First-principles data

Crystal, Symmetry, Case, Functional, Remark, Result, experimental value
tetragonal GaBAs₂, P4̄m2, -, DFT-PBEsol, -, maximum zone-centre phonon frequency ω_max of the modelled cell 606.1 1/cm, -
gamma-CuBr, F-43m, at 0.5 GPa, DFT-PBEsol, -, Voigt-Reuss-Hill Poisson ratio ν_VRH 0.399; polycrystalline P-wave velocity 3.669 km/s; S-wave velocity of the polycrystalline material 1.504 km/s; θD from elastic constants 181.9 K, "CuBr (F-43m) at ambient pressure: longitudinal speed of sound 3.33 km/s (single crystal, low temperature, resonant Brillouin scattering), Debye temperature 163 K (from elastic constants, from the elastic constants measured by Hanson et al.)"
Mo, Im-3m, -, DFT-PBEsol, -, average DOS within approximately ±0.2 eV of the Fermi level 0.613 states/eV per atom; avg. Fermi velocity vF 8.071 10⁵ m/s; polarization-averaged intraband plasma energy 8.826 eV; mean ρ0 × λ over crystal directions 5.878 10⁻¹⁶ Ω m², "plasma energy 7.2 eV (295 K, Drude fit); Mo (Im-3m): product of resistivity and mean free path 7.7 10⁻¹⁶ Ω m² (film, 295 K, by Fuchs' model, Fuchs-Sondheimer fit of resistivity against thickness)"
B2 AgMg, -, +0.8% (110) biaxial strain, DFT-PBE, doubtful, energy relative to the unstrained structure 0.934 meV atom⁻¹, -